Calculated properties

According to r2SCAN+rVV10, rutile ruthenium dioxide has a Ru spin moment of 0.73 μB.
According to revTPSS, Ru3Ba4O10 (Cmce, orthorhombic) has a Ru spin moment of 0.85 μB. In the lab, it shows an ordered moment of 1 μB (for Ru, roughly, the largest, on the Ru at the trimers' ends).
At the BLYP level, B2 RuGa (Pm-3m) shows a Ru spin moment of 0.00 μB.
At the vdW-DF3-opt2 level, layered perovskite distrontium ruthenate shows a Ru spin moment of 0.46 μB.